Computed values

According to rev-vdW-DF2, InGa3Te4 (space group P3m1) (-1% biaxial strain in the (0001) plane) has an electronic DOS in a window of about ±0.2 eV centered on the Fermi energy of 0.020 states/eV per atom.
According to DFT (r2SCAN), HfTi2Si3 (space group Cmmm) has an electronic DOS in a window of about ±0.2 eV centered on the Fermi energy of 0.517 states/eV per atom.
According to DFT-PBE, alpha-Ti (space group P63/mmc) (+4.5% uniaxial strain along [11-20]) has an electronic DOS in a window of about ±0.2 eV centered on the Fermi energy of 1.161 states/eV per atom and an avg. Fermi velocity v$_{F}$ of 2.667 10⁵ m/s.
At the DFT (r2SCAN) level, alpha-nickel(II) sulfide (space group P6$_{3}$/mmc) shows an electronic DOS in a window of about ±0.2 eV centered on the Fermi energy of 0.640 states/eV per atom and an avg. Fermi velocity v$_{F}$ of 3.402 10⁵ m/s.
At the DFT-PBEsol level, TiNbCo6 (space group P-6m2) (+0.75% shear strain between [0001] and [1-100]) shows an electronic DOS in a window of about ±0.2 eV centered on the Fermi energy of 1.165 states/eV per atom, a highest spin magnetic moment among all atomic sites of 0.000 Bohr magnetons, a strain-induced change in total energy of 0.230 meV/atom and a shear stress of 0.839 GPa.
At the DFT (r2SCAN) level, hcp iridium (under biaxial strain of +2% in the (0001) plane, other dimensions fixed) shows an electronic DOS in a window of about ±0.2 eV centered on the Fermi energy of 1.269 states/eV per atom, a strain-induced change in total energy of 28.27 meV/atom and a mean biaxial stress (tension positive) of 15.08 GPa.
At the DFT-PBE level, TaNbC2 (space group P4/mmm) shows an electronic DOS in a window of about ±0.2 eV centered on the Fermi energy of 0.341 states/eV per atom.
At the DFT-PBEsol level, a nanosheet of ReMoSe$_{4}$ shows an electronic DOS in a window of about ±0.2 eV centered on the Fermi energy of 0.472 states/eV per atom.
At the DFT (LDA) level, Ba2PSbSe6 (space group Fm-3m) shows an electronic DOS in a window of about ±0.2 eV centered on the Fermi energy of 0.657 states/eV per atom.
According to MS2, orthorhombic Cd$_{2}$Sn$_{2}$S$_{3}$Te (space group Pmmm) (P = 4 GPa) has an electronic DOS in a window of about ±0.2 eV centered on the Fermi energy of 0.191 states/eV per atom.
According to PW91, tetragonal Ta$_{3}$Si$_{5}$ (space group P4/mmm) has an electronic DOS in a window of about ±0.2 eV centered on the Fermi energy of 0.770 states/eV per atom.
According to WC, SnCdTeSe (space group P1) (on the lattice of SnGeTeSe) has an electronic DOS in a window of about ±0.2 eV centered on the Fermi energy of 0.222 states/eV per atom.
According to DFT (r2SCAN), orthorhombic AgCuPdSn (space group Pmm2) has an electronic DOS in a window of about ±0.2 eV centered on the Fermi energy of 0.311 states/eV per atom.
At the DFT-PBE level, LiRuZn2 (space group Fm-3m) shows an electronic DOS in a window of about ±0.2 eV centered on the Fermi energy of 0.438 states/eV per atom and an avg. Fermi velocity v$_{F}$ of 5.309 10⁵ m/s.
At the DFT-PBE level, monoclinic ScTaPb$_{2}$Ge$_{2}$ (space group C2) ((100) biaxial strain, ε = +1.5%) shows an electronic DOS in a window of about ±0.2 eV centered on the Fermi energy of 0.462 states/eV per atom, a strain-induced change in total energy of 4.851 meV/atom and a mean biaxial stress (tension positive) of 2.399 GPa.
According to DFT-PBE, rock-salt hafnium carbide ((001) biaxial strain, ε = +1%) has an electronic DOS in a window of about ±0.2 eV centered on the Fermi energy of 0.137 states/eV per atom, a strain-induced change in total energy of 4.248 meV/atom and a mean biaxial stress (tension positive) of 5.322 GPa.
According to DFT-PBE, monoclinic PdNiTe$_{4}$ (space group P2/m) (shear strain of +1.5% between the [010] and [100] directions) has an electronic DOS in a window of about ±0.2 eV centered on the Fermi energy of 0.486 states/eV per atom.
According to DFT (LDA), hexagonal Be$_{3}$Ga (space group P$\bar{6}$m2) has an electronic DOS in a window of about ±0.2 eV centered on the Fermi energy of 0.187 states/eV per atom.
At the DFT (r2SCAN) level, Ni2InSb (space group Pmn21) (-1.5% uniaxial strain along [001]) shows an electronic DOS in a window of about ±0.2 eV centered on the Fermi energy of 0.385 states/eV per atom.
According to AM05, orthorhombic VWN$_{2}$ (space group Pmm2) has an electronic DOS in a window of about ±0.2 eV centered on the Fermi energy of 0.444 states/eV per atom and an avg. Fermi velocity v$_{F}$ of 4.086 10⁵ m/s.
At the DFT-PBEsol level, rhombohedral PbSiGe$_{2}$ (space group R3m) (at the lattice parameters of SnSiGe$_{2}$) shows an electronic DOS in a window of about ±0.2 eV centered on the Fermi energy of 0.142 states/eV per atom.
In experiments on SrRuO3 (perovskite, Pnma), the ordered moment is 1.4 μB (for Ru, neutron diffraction). According to DFT (LDA), cubic SRO (space group Pm$\bar{3}$m) (remark: not the ground state; doubtful) has an electronic DOS in a window of about ±0.2 eV centered on the Fermi energy of 0.980 states/eV per atom, a spin polarisation near the Fermi level of 3.06 % and a highest spin magnetic moment among all atomic sites of 0.138 Bohr magnetons.
According to DFT-PBE, rhombohedral ordered Ga$_{0.5}$Al$_{0.5}$ (space group R$\bar{3}$m) has an electronic DOS in a window of about ±0.2 eV centered on the Fermi energy of 0.408 states/eV per atom and an avg. Fermi velocity v$_{F}$ of 14.17 10⁵ m/s.
Experiment gives unstrained Pd3Fe (ordered AuCu3 type, Pm-3m) an ordered moment of 2.73 μB (for Fe). According to PW91, L12 Pd$_{3}$Fe (space group Pm$\bar{3}$m) ((001) biaxial strain, ε = +1.2%) has an electronic DOS in a window of about ±0.2 eV centered on the Fermi energy of 0.727 states/eV per atom, an avg. Fermi velocity v$_{F}$ of 3.330 10⁵ m/s, a spin polarisation near the Fermi level of -43.17 % and a highest spin magnetic moment among all atomic sites of 3.372 Bohr magnetons.
At the DFT-PBEsol level, Na2TaBiO6 (space group P4/mmm) (remark: doubtful) shows an electronic DOS in a window of about ±0.2 eV centered on the Fermi energy of 0.148 states/eV per atom.
According to DFT (r2SCAN), tetragonal NaBi (space group P4/mmm) (P = 1 GPa) has an electronic DOS in a window of about ±0.2 eV centered on the Fermi energy of 0.329 states/eV per atom and an avg. Fermi velocity v$_{F}$ of 11.69 10⁵ m/s.
At the r2SCAN+rVV10 level, CoAl (space group P213) (+4.5% biaxial strain in the (111) plane) shows an electronic DOS in a window of about ±0.2 eV centered on the Fermi energy of 0.770 states/eV per atom.
At the AM05 level, ScAuSi (space group P-6m2) (remark: doubtful: the average over energy may be far from the value at the Fermi level itself, and can even change the other way) shows an electronic DOS in a window of about ±0.2 eV centered on the Fermi energy of 0.357 states/eV per atom.
According to DFT-PBEsol, rhombohedral Pd$_{3}$Au$_{3}$Sn$_{2}$ (space group R$\bar{3}$m) (at the lattice parameters of Co$_{3}$Au$_{3}$Sn$_{2}$) has an electronic DOS in a window of about ±0.2 eV centered on the Fermi energy of 0.314 states/eV per atom.
At the RPBE level, orthorhombic Hf$_{2}$TiTaSi$_{4}$ (space group Pmmm) (P = 12 GPa) shows an electronic DOS in a window of about ±0.2 eV centered on the Fermi energy of 0.473 states/eV per atom.
At the DFT-PBEsol level, cubic Ba$_{2}$RuTaO$_{6}$ (space group Fm$\bar{3}$m) shows an electronic DOS in a window of about ±0.2 eV centered on the Fermi energy of 0.402 states/eV per atom, a spin polarisation near the Fermi level of -61.57 % and a highest spin magnetic moment among all atomic sites of 0.604 Bohr magnetons.
According to DFT-PBE, Ag2MgZnH6 (space group Fm-3m) has an electronic DOS in a window of about ±0.2 eV centered on the Fermi energy of 0.042 states/eV per atom.